Calculated properties

| Compound | Space group | Case | measured | Theory | Formation enthalpy [eV per atom] |
|---|---|---|---|---|---|
| Ni10SnGeO8(BO3)4 | #11 | - | - | r2SCAN+U | -1.80 |
| Zr2ReIn | #123 | - | - | r²SCAN | -0.39 |
| ScAsS | #129 | - | - | r2SCAN+rVV10 | -1.56 |
| Bi2NiO6 | P42/mnm | - | - | r2SCANh | -1.00 |
| Mg2Pd10H | #35 | - | - | r²SCAN | -0.11 |
| Sr3Nb4O12 | #204 | - | - | r²SCAN | -3.12 |
| ScAl2Ge | #139 | - | - | r2SCAN+rVV10 | -0.45 |
| Ir4Zn3Si | #139 | - | - | r²SCAN | -0.41 |
| ScGaO3 | #161 | - | - | r²SCAN | -2.92 |
| Mg4NiO4(OH)2 | #166 | - | - | r2SCAN+U+rVV10 | -2.33 |
| Mg2O(SO4) | #12 | - | - | r2SCAN+rVV10 | -2.32 |
| Dy2S3 | Pnma | - | - | HSE06+D3 | -2.46 |
| RbNpO3 | #221 | - | - | r2SCAN+rVV10 | -2.98 |
| Cu4Al3 | #148 | - | - | r²SCAN | -0.21 |
| Sc3SbTe2 | #71 | - | - | r2SCAN+rVV10 | -1.26 |
| Rb2CrO4 | #62 | - | formation enthalpy -338 kcal/mol, or -2.094 eV/atom (298 K) | r²SCAN | -2.15 |
| La4Si2I | R-3m | no spin | - | r2SCAN+rVV10 | -0.83 |
| La5Pb3 | P63/mcm | - | formation enthalpy -577 kJ/mol (300 K, direct isoperibol calorimetry) | r2SCAN+rVV10 | -0.74 |
| MnSnF4 | #2 | - | - | r2SCAN+U | -2.67 |
| ReSbO6 | #148 | - | - | r²SCAN | -1.50 |
| Nb5V2 | #139 | - | - | GGA-PBEsol | 0.05 |
| Th4As3S | #13 | - | - | r²SCAN | -1.71 |
| Y6Bi17VO36 | P1 | no spin | - | r²SCAN | -1.91 |
| Ba8Pt5 | Amm2 | - | - | r²SCAN | -0.73 |